Computed values

SevenNet-l3i5 (machine-learned potential) run on Mo3S4Te2, neutral molybdenum monovacancy (next to 3 S and 3 Te) in a sheet, 27-atom cell, from the pure elements finished: energy of formation = 2.90 eV
LAK run on 12R-lead iodide, 2D slab, 1 layer finished: ionization potential (IP) = 6.60 eV
HSE06@PBE run on (110)-oriented Al2PAs surface (Pmn2_1), 13.6 Å film finished: theoretical band gap = 2.33 eV
PET-MAD-S 1.6 (machine-learned potential) run on (11-20)-oriented B4N3P surface (P3m1), 4.0 Å film finished: γ_surf = 1.02 J m-2
PBEsol run on TaSiC2 (P3m1), neutral carbon monovacancy (site 6 of 6), 36-atom cell, from the pure elements finished: energy of formation = 1.49 eV
PBEsol run on InBP2 (R3m), substitutional germanium impurity at the indium site, 1 in 7 finished: substitution energy = -0.20 eV
PET-MAD-S 1.6 (machine-learned potential) run on RhCuAl2 (C2/m) finished: B0 = 136 GPa
PBE run on Cu3In2AlO6 (C2/m) (remark: doubtful: it includes the strain energy of another functional's geometry) finished: E_form = -1.33 eV atom⁻¹
PBEsol run on LuReNiAl (F-43m) finished: E_form = -0.03 eV atom⁻¹
PBE0@PBE run on (11-20)-oriented AlGaN2 surface (P3m1), 4.7 Å film finished: theoretical band gap = 3.59 eV
MACE-MPA-0 (machine-learned potential) run on (11-20)-oriented Cu3Zn surface (R-3m), 6.4 Å film finished: γ_surf = 1.28 J m-2
PBEsol run on NiIrGe (P4/nmm), substitutional cobalt impurity at the nickel site, 12.5% Co finished: degree of spin polarisation around EF = -6.32 %, net spin magnetic moment per cell = 1.469 μ_B, largest on-site spin moment = 0.928 μ_B
LDA (VWN) run on (110)-oriented fcc copper surface, 3.8 Å film (remark: doubtful: it includes the strain energy of another functional's geometry) finished: γ_surf = 2.11 J m-2 [experiment: Cu (Fm-3m): mean surface energy = 1.65 J/m² (solid-vapor)]
PBE run on (10-10)-oriented HfSiC2 surface (P6_3mc), 11.7 Å film finished: ⟨dNN⟩ = 1.932 Å, film thickness (nucleus to nucleus) = 10.26 Å, shortest interatomic distance = 1.758 Å
LDA run on (110)-oriented rock salt zirconium nitride surface (Fm-3m), 6.4 Å film finished: WF = 3.25 eV [experiment: ZrN (Fm-3m): work function = 3.9 eV]
LDA run on InAlAsBi (Pm), neutral arsenic self-interstitial, 32-atom cell, from the pure elements (remark: doubtful: it includes the strain energy of another functional's geometry) finished: energy of formation = 1.18 eV
HSE06@PBE run on CdTeMoO6 (P-42_1m) finished: theoretical direct gap Eg,dir = 4.718 eV [experiment: band gap = 3.59 eV (tetragonal)]
PBEsol run on CoAgCu2Al6 (P3m1), substitutional platinum impurity at the copper site (next to 3 Ag and 8 Al), 1 in 6 finished: D(E) averaged from about 0.4 eV below to about 0.4 eV above EF = 0.217 states/eV per atom
r2SCAN run on Hg3Li (P63/mmc) finished: D(E) averaged from about 0.2 eV below to about 0.2 eV above EF = 0.276 states/eV per atom
rev-vdW-DF2 run on CuSn3O4 (P4mm) finished: volume = 16.7 A^3/atom
PBEsol run on (100)-oriented tantalum diphosphide surface (C2/m), 7.7 Å film finished: WF = 3.92 eV
PBE+D3 run on Sn4Se3S5 (Cm), sheet, 1 layer finished: theoretical band gap = 0.99 eV [experiment: bulk SnS1.25Se0.75 (alloy, P-3m1): optical gap = 1.71 eV (300 K, piezoreflectance)]
LDA run on PbSb2Te4 (R-3m), 2D slab, 2 layers finished: ionization potential (IP) = 5.07 eV
PBEsol run on In4GaP2Sb3 (Cm) finished: volume = 29.4 A^3/atom
MS2 run on HfZrSe2Te2 (P2/m), neutral zirconium antisite on the hafnium site, 24-atom cell finished: D(E) averaged from about 0.4 eV below to about 0.4 eV above EF = 0.224 states/eV per atom
LDA run on (001)-oriented bcc indium surface, 7.4 Å film (remark: doubtful) finished: D(E) averaged from about 0.2 eV below to about 0.2 eV above EF = 0.358 states/eV per atom
PBE+D3 run on (10-10)-oriented hexagonal diamond tin surface (P6_3/mmc), 8.0 Å film, hydrogen-capped finished: theoretical band gap = 0.66 eV [experiment: bulk Sn (α, Fd-3m): band gap = 0.0 eV (300 K)]
r2SCAN+rVV10 run on (110)-oriented RuCoAl2 surface (P4/mmm), 10.3 Å film finished: WF = 4.88 eV
LDA run on PtNiGe (Pmmn), substitutional copper impurity at the nickel site, 8.33% Cu finished: D(E) averaged from about 0.4 eV below to about 0.4 eV above EF = 0.458 states/eV per atom
PBEsol run on HfZr3N4 (Pm-3m), neutral Hf-on-Zr antisite, 32-atom cell, from the pure elements (remark: doubtful) finished: energy of formation = -0.07 eV
SevenNet-0 (machine-learned potential) run on KMnP (P4/nmm) (remark: not the ground state) finished: volume = 25.6 A^3/atom [experiment: volume = 22.77 Å³/atom (diffraction)]
PBEsol run on (11-20)-oriented TlBiSeTe surface (R3m), 6.6 Å film finished: E_vac − E_CBM = 4.18 eV